Calculations on InGaP2 (P3m1) with DFT (PBE) yield a volume of 23.6 Å³ per atom.
With HSE06 hybrid DFT, we obtain for Pb4MgSe3Te2 (No. 160) a calculated smallest direct gap of 1.097 eV.
With PBEsol+U, we obtain for cubic BaTiO3 (No. 221) an electron effective mass of 0.63 electron masses. When BaTiO3 (phase not stated) is measured, the electron mass is 10 m_e (smallest effective mass, slightly oxygen-deficient).
With PBE+D3(BJ), we obtain for Mo2V2S7Te (No. 156) (biaxially strained by +2% in the (0001) plane) a volume of 18.1 Å³ per atom.
With DFT-LDA, we obtain for cubic SrTiO3 (Pm-3m) (remark: doubtful) a hole mass (harmonic mean over directions) of 1.095 m_e.
Calculations on Ge2YGaTe5 (No. 160) (cell parameters taken from Ge2BiGaTe5) with DFT-LDA yield a calculated band gap of 0.00 eV.
With PBE+U, we obtain for TlFeO2F2 (No. 2) a lattice constant a of 3.862 Å, a lattice constant b of 6.098 Å and a lattice constant c of 6.710 Å.
Calculations on Tl2SnF6 (No. 164) with rSCAN yield a volume of 16.6 Å³ per atom.
With PET-OMat-S+D3(BJ) (machine-learned potential), we obtain for SiO2 (No. 5) (biaxially strained by -1.5% in the (001) plane) a volume of 16.8 Å³ per atom. When unstrained SiO2 (P3221) is measured, the volume is 12.56 Å³/atom (298 K, diffraction).
With DFT (PBEsol), we obtain for zeta phase FeZn13 a lattice constant a of 10.57 Å, a lattice constant b of 7.431 Å, a lattice constant c of 4.982 Å, a density of 7.826 g/cm³, a mean distance to the nearest neighbour of 2.520 Å and a β of the conventional cell of 100.9 °. Measurements on FeZn13 (C2/m) find a = 10.862, b = 7.608, c = 5.061 Å (X-ray diffraction, on the paper's own axes) and a density of 7.18 g/cm³ (monoclinic).
With DFT (PBEsol), we obtain for a free-standing 2D crystal of Sn2S3Se (in-plane εxx = εyy = +3%) (remark: doubtful) an electron affinity of 5.32 eV.
Calculations on Cd3ZnS4 (No. 8) with DFT (PBEsol) yield a volume of 23.2 Å³ per atom.
Calculations on Ru4GeSi3 (No. 146) with GW (G0W0@PBEsol) (remark: doubtful: the step to a band edge, which was taken from another method's bands, may not hold here) yield a calculated smallest direct gap of 0.350 eV.
With PET-OMAD-S (machine-learned potential), we obtain for Ni2Cu3Al3 (No. 12) (biaxially strained by -1.5% in the (010) plane) a volume of 12.0 Å³ per atom.
With PBEsol+D3, we obtain for Na3BS3 (No. 15) a calculated smallest direct gap of 2.595 eV.
Calculations on ZnSe with PBE+D3(BJ) yield a shear modulus (Hill average) of 27.37 GPa, a Young's modulus (Hill average) of 71.76 GPa, an energy relative to the wurtzite structure of -5.46 meV/atom, a Poisson's ratio (Hill average) of 0.311 and a longitudinal speed of sound in a polycrystal of 4.343 km/s. In experiments on it, the shear modulus is 29.1 GPa, the Young's modulus is 71 GPa (298 K, Irtran 4), the Poisson's ratio is 0.28 (polycrystal, CVD) and the longitudinal speed of sound is 4.37 km/s.
Calculations on Ta2O5 (No. 65) (under uniaxial strain of +2% in the [010] direction, other dimensions fixed) with DFT (PBE) yield a calculated band gap of 2.18 eV. In the lab, unstrained Ta2O5 (phase not stated) shows a band gap of 4.2 eV (300 K).
With DFT (PBEsol), we obtain for TaWC2 (No. 12) (biaxially strained by -0.75% in the (001) plane) a longest distance from W to its first shell of neighbours of 2.277 Å and a strain normal to the (001) plane of 0.569 %.
With DFT (PBE), we obtain for Ba2MgFe4Sn4 (No. 63) a magnetic moment of 0.85 μB per atom.
With HSE06 hybrid DFT, we obtain for a free-standing 2D crystal of GeBi2Te4 (in-plane εxx = εyy = +2%) (remark: doubtful) an electron affinity of 5.09 eV.
With DFT (PBE), we obtain for GaAlN2 (No. 156) (under uniaxial strain of -2.25% in the [0001] direction, other dimensions fixed) a mean distance to the nearest neighbour of 1.907 Å, a shortest distance from N to its first shell of neighbours of 1.887 Å and a longest distance from N to its first shell of neighbours of 1.961 Å.
Calculations on SnTiSi2O8 (No. 47) (cell parameters taken from SnGeSi2O8) with mBJ yield a calculated band gap of 2.49 eV.
With revPBE+D3, we obtain for wurtzite ZnTe a calculated smallest direct gap of 1.446 eV. Experimentally, ZnTe (P63mc) has a band gap of 2.3 eV (nanostructure, micro-photoluminescence of single nanowires at room temperature).
With DFT (PBE), we obtain for a free-standing 2D crystal of MoS2 (cell parameters taken from MoSe2) an ionization energy of 5.70 eV.